Calculated properties

We ran DFT-r2SCAN on WC-type vanadium nitride and found that its total DOS at the Fermi energy is 0.102 states/eV per atom.
When PdPb2 [I4/mcm, No. 140] (+3% uniaxial strain along [001]) is calculated with PET-OMat-S (machine-learned potential), the average volume per atom is 25 Å³ per atom. When unstrained PdPb2 (I4/mcm) is measured, the volume is 22.95 Å³/atom (diffraction).
We ran RPBE on spinel tricobalt tetrasulfide (+0.8% uniaxial strain along [001]) and found that its DOS near EF (about ±0.4 eV) is 0.736 states/eV per atom, its E_strain is 0.358 meV atom⁻¹ and its σ (uniaxial, tension positive) is 0.983 GPa.
When Si3Ge2Sn [Imm2, No. 44] (-2.4% uniaxial strain along [100]) is calculated with DFT (LDA), the E_strain is 5.847 meV atom⁻¹ and the σ (uniaxial, tension positive) is -3.538 GPa.
When K4ZnAsP [R3m, No. 160] is calculated with PBE0@PBE, the calculated minimum direct band gap is 2.192 eV.
We ran DFT-PBE on Ga5AlN6 [P31m, No. 157] (+2% uniaxial strain along [11-20]) and found that its average Poisson strain is -0.447 %.
When cadmium sulfide (CdS) [P3m1, No. 156] (+1.5% biaxial strain in the (0001) plane) is calculated with Stillinger-Weber (force field), the E_strain is 4.705 meV atom⁻¹ and the direction-averaged in-plane stress σip (positive for tension) is 1.982 GPa.
When AuCu2 [P-3m1, No. 164] (-3% uniaxial strain along [0001]) is calculated with DFT (LDA), the lowest zone-centre optic mode frequency (negative when imaginary) is 88.68 cm⁻¹.